DFT results

Co-Ni-Cu compound CoNiCu2 (P-6m2, No. 187) / r2SCAN / G-modulus: 71 GPa / E: 190 GPa
beryllium gallium oxide BeGa2O4 (R-3, No. 148), temperature: 300 / r2SCAN / r2SCAN Boltzmann-transport lattice thermal conductivity κl along the best-conducting direction at 300 K: 19.44 W/m-K / average LTC at 300 K excluding isotope scattering, from r2SCAN Boltzmann transport calculations: 14.36 W/m-K / Γ_4ph/Γ_total of heat-carrying phonons at 300 K (r2SCAN, BTE): 4.6 % / r2SCAN BTE mean free path Λ50 at 50% thermal conductivity accumulation at 300 K: 110.4 nm / lattice thermal conductivity along the a axis at 300 K from the Boltzmann transport equation with r2SCAN: 11.61 W/m-K / b-axis κl at T = 300 K obtained by solving the BTE with the r²SCAN functional: 11.61 W/m-K
Al3H2LiO6 (R3m, No. 160) / r2SCAN / piezoelectric d coefficient for hydrostatic loading: 31.7 pC/N / minimum principal converse piezoelectric coefficient d with the field along the polar axis: 3.4 pC/N / maximum shear piezoelectric coefficient: 16.2 pC/N / highest piezoelectric coupling k² for thickness-shear vibration: 14.6 %
AsO12Sb3Tl2 (P312, No. 149) / r2SCAN+rVV10 / net magnetization: 0.00 Bohr magnetons per atom
SrCrO4 (P21/c) / HSE06 / calculated smallest direct gap: 4.31 eV / calculated electronic band gap Eg with SOC included: 4.28 eV; vs measured: band gap = 2.44 eV (powder, UV-visible diffuse reflectance)
Ge4N7Nb (F-43m, No. 216) / HSE06 / calculated VBM–CBM gap: 2.24 eV
Bi4Te5S (R-3m), temperature: 300, bands: hse06, carriers: electrons, doping: 19 / strained cells' levels (r2SCAN, without spin-orbit coupling) / electron deformation potential: 4.6 eV
lithium palladium arsenide Li6Pd5As (P2/m, No. 10) / r2SCAN / phonon-limited resistivity at 300 K along the most conductive direction (r2SCAN): 7.16 μΩ·cm
Ca3OSb(2 1 0) (Pm-3m, No. 221) / r2SCAN / E_surf: 0.35 J m-2
V2CrMnSi (R3m), temperature: 300 / r2SCAN (remark: without scattering by spins) / r2SCAN Boltzmann-transport lattice thermal conductivity κl along the best-conducting direction at 300 K: 66.86 W/m-K / average LTC at 300 K excluding isotope scattering, from r2SCAN Boltzmann transport calculations: 70.02 W/m-K / lattice thermal conductivity along the a axis at 300 K from the Boltzmann transport equation with r2SCAN: 66.86 W/m-K / b-axis κl at T = 300 K obtained by solving the BTE with the r²SCAN functional: 66.86 W/m-K / lattice thermal conductivity along [001] at 300 K obtained by solving the BTE with r2SCAN force constants: 63.43 W/m-K
Sn3S4 (C2/m) / r2SCAN+rVV10 / crystallographic density Dx: 4.75 g cm⁻³ / signed distance to the hull of all other phases (positive above): 90 meV atom⁻¹ / E_coh: 3.68 eV per atom
copper beryllium cobalt oxide CuBe4CoO6 (P-3m1, No. 164) / r2SCAN+U / net magnetization: 0.00 Bohr magnetons per atom